Calculations on fcc Ir in Fm-3m (+1.6% [110] uniaxial strain) with GFN1-xTB (tight binding) yield an energy relative to the unstrained cell of 3.816 meV/atom and a uniaxial stress, positive in tension of 4.057 GPa.
With PET-MAD-S 1.6 (machine-learned potential), we obtain for CaTiF6 in Fm-3m a volume of 17.5 Å³/atom. As measured, CaTiF6 (R-3m) has a volume of 16.99 Å³/atom (diffraction).
With r2SCAN+D3(BJ)-ATM, we obtain for CsSrH2F in P4/mmm (remark: without LO-TO splitting) a highest zone-center phonon of 1076 cm-1.
With GGA-PBEsol, we obtain for In4GaSb5 in R3m a bulk modulus of 44 GPa.
With MACE-MPA-0 (machine-learned potential), we obtain for BaSrInAsO6 in F-43m (remark: without LO-TO splitting) a highest zone-center phonon of 706 cm-1.
Calculations on InBiSb2O6 in Pc with SevenNet-l3i5 (machine-learned potential) (remark: doubtful: the cell and its end members may not have kept one structure) yield an energy of mixing from BiSbO3 and InSbO3 in the Pna21 structure of 15.44 meV/atom.
Calculations on TiVSn2O8 in Immm with HSE yield a formation energy of -2.26 eV/atom.
With SevenNet-l3i5 (machine-learned potential), we obtain for LiGaSe2 in P-4m2 an elastic constant C44 of 16.40 GPa, a Poisson's ratio (Hill average) of 0.312, a longitudinal speed of sound in a polycrystal of 3.728 km/s, a transverse speed of sound in a polycrystal of 1.950 km/s and an elastic Debye temperature of 225.7 K.
With GGA-PBEsol, we obtain for SrLa2Se4 in Fd-3m an electron effective mass of 0.59 m_e.
Calculations on ordered ZnSn0.75Ge0.25N2 in P1 with HSE yield a volume of 12.9 Å³/atom.
Calculations on CdZn3W4O16 in P2 with PET-MAD-S 1.6 (machine-learned potential) yield a volume of 11.3 Å³/atom.
Calculations on LaIrCuZn in R3m (on the lattice of SrIrCuZn) with MACE-MPA-0 (machine-learned potential) yield a lowest optical phonon at the zone centre (negative if imaginary) of 58.32 cm⁻¹.
With MACE-MPA-0 (machine-learned potential), we obtain for Zr2TaAuN in P4/mmm (remark: without LO-TO splitting) a highest zone-center phonon of 368 cm-1.
Calculations on SrRh2As2 in I4/mmm with GGA-PBEsol (remark: without LO-TO splitting) yield a highest zone-center phonon of 249 cm-1.
With r²SCAN, we obtain for BaCrF6 in R-3m (at 12 GPa) a magnetic moment of 0.25 μB/atom.
With PET-MAD-S 1.6 (machine-learned potential), we obtain for ordered ZnS0.2Te0.8 in R3m a lowest optical phonon at the zone centre (negative if imaginary) of 32.59 cm⁻¹, a mean lattice thermal conductivity at 300 K of 7.706 W/(m K), a lattice thermal conductivity across the c axis at 300 K of 8.014 W/(m K) and a mean lattice thermal conductivity at 300 K with a single isotope of each element of 7.882 W/(m K).